Computed values

compound & space group & case & method & electron affinity [eV] & measured \\
\hline
tetragonal LiMnPO$_4$ & I$\bar{4}$, tetragonal & (100) slab, 9.7 Å thin film & PBEsol & 3.86 & - \\
wurtzite CdS & P63mc & (11-20) surface, 4.1 Å film & PBEsol & 3.79 & CdS (P63mc): electron affinity 4.8 eV (single crystal, photoemission) \\
Al$_6$C$_3$SeS$_2$ & - & film, in (10$\bar{1}$0) orientation,, t$_{film}$ ≈ 10 Å, surface ∥ parent {11-20}_hex, Sc replacing the outermost Al & PBEsol & 1.90 & - \\
orthorhombic ordered Mg$_{0.5}$Zn$_{0.5}$O & Pmn2$_1$, orthorhombic & (100) slab, 9.8 Å thin film & HSE06@PBE & 3.34 & - \\